SrBi2Te4 [R-3m] by HSE06 with spin-orbit coupling -> calculated bandgap energy 0.31 eV
VRhAs [Pnma], double counting: fixed, kelvin: 600 by PBEsol+DMFT at 600 K with a fixed double counting -> DMFT magnetic-ion character of the band-edge states (lesser of the two edge values, 0 if there is no gap or a broad band defines it) 0.0 %
V2Co3RhGa2 [P4_2/mcm] by PBE -> magnetization M 0.50 μB per atom
Rb3Ni3PtO8 [C2/m] by r2SCAN+U (remark: the magnetic order is undecided) -> site magnetic moment (max.) 1.19 μ_B, μ0M 0.17 T, abs(P(EF)) 100 %, FM stabilisation energy against the most favourable competing order 1 meV per magnetic atom
luzonite Cu3AsS4 by HSE06 -> calculated smallest direct gap 0.90 eV [lab value: band gap 1.2 eV]
epsilon-dititanium nitride by the RPA on formation and cohesion (on PBE's orbitals) -> ΔEf^RPA -1.31 eV atom⁻¹, RPA cohesive energy 5.86 eV atom⁻¹ [lab value: formation enthalpy -397.4 kJ/mol, or -1.373 eV/atom (handbook value quoted as experimental)]
LiBO2 [Pna21] by QSGW with the vertex -> Eg (QSGW with vertex corrections) 12.37 eV, lowest direct QP bandgap (QSGW incl. vertex correction) 12.74 eV [lab value: LiBO2 (P21/c): optical gap 7.56 eV (vacuum-UV transmission cutoff)]
potassium lead tribromide [Cmcm] by HSEsol -> average volume per atom 33.2 A^3/atom
KAgF2 [I4_1/amd] by r²SCAN -> density ρ 4.58 g/cc, atomization energy per atom 3.40 eV atom⁻¹
NaTl3(SeO3)2 [P-3m1] by r2SCAN+rVV10 -> G-modulus 9 GPa, Young's modulus 25 GPa
NaTl2O2Cl3 [Pmmn] by r2SCAN+rVV10 -> calculated bandgap energy 0.11 eV
YSiTe3 [P2_1/c] by r2SCAN+rVV10 -> density ρ 5.50 g/cc, atomization energy per atom 4.21 eV atom⁻¹
tetragonal calcium manganite by r2SCAN+U -> magnetization M 0.00 μB per atom
Cu4Fe5O9 [Pm] by r2SCAN+U -> magnetization M 0.06 μB per atom
InAlN2 [Pmc2_1] by HSE06 -> calculated smallest direct gap 2.54 eV [lab value: Al0.5In0.5N (alloy, wurtzite, P63mc): optical gap 2.56 eV (film, sputtered on sapphire, degenerate n-type 10^20-10^21 cm-3, Burstein-Moss shifted)]
(NS2Cl4)2(SO4) [C2] by r2SCAN+D4 -> density ρ 2.22 g/cc, E_hull (compound itself excluded from the hull) 249 meV per atom
Ti3O2F5 [Immm] by r²SCAN -> density ρ 3.91 g/cc, E_hull (compound itself excluded from the hull) 42 meV per atom, atomization energy per atom 5.86 eV atom⁻¹, total DOS at the Fermi energy 0.34 per eV per atom
ClO2 [Pbca] by r2SCAN+D4 -> average volume per atom 15.7 A^3/atom
AuPS4 [P4_2/mcm] by PBE -> formation enthalpy -0.19 eV atom⁻¹
TlGeBr3 [Pnma] by HSE06 -> calculated bandgap energy 1.53 eV
Fe2Ir [I4/mmm] by r²SCAN -> site magnetic moment (max.) 3.13 μ_B, μ0M 2.08 T, abs(P(EF)) 40 %, FM stabilisation energy against the most favourable competing order 60.6 meV per magnetic atom
KAg2InSb2 [P2_1/m] by PBE -> density ρ 5.68 g/cc, E_hull (compound itself excluded from the hull) 79 meV per atom, atomization energy per atom 2.40 eV atom⁻¹, total DOS at the Fermi energy 0.27 per eV per atom
AuAsTe [Pca21] by r2SCAN+D4 -> energy per unit area required to peel a layer from the bulk 23.8 meV/Å²
SrB2O3F2 [P2_12_12_1] by G0W0 with the Bethe-Salpeter equation (from r2SCAN) (remark: estimated for the indirect exciton, with the direct one at 10.52 eV) -> calculated G0W0+BSE optical gap 9.98 eV
PdTiTeO6 [P312] by r²SCAN -> site magnetic moment (max.) 1.35 μ_B, μ0M 0.00 T, FM stabilisation energy against the most favourable competing order -32 meV per magnetic atom
Gd2OsIn8 [P4/mmm] by r²SCAN -> formation enthalpy -0.38 eV atom⁻¹
Li5Cu3S4 [Pm] by DD-r2SCANH with spin-orbit coupling -> calculated bandgap energy 2.91 eV
potassium tetrafluoroindate [Cmc2_1] by r²SCAN -> G-modulus 17 GPa, Young's modulus 42 GPa
Sr4Cu5O10 [P-1] by r2SCAN+rVV10 -> magnetization M 0.00 μB per atom
KCuTe [P6_3/mmc] by HSEsol -> magnetization M 0.00 μB per atom
EuGd2Se4 [I-42d] by PBE -> average volume per atom 25.1 A^3/atom
ScNiB4 [Cmmm] by PBE -> density ρ 4.62 g/cc, E_hull (compound itself excluded from the hull) -56 meV per atom, atomization energy per atom 6.21 eV atom⁻¹, total DOS at the Fermi energy 0.33 per eV per atom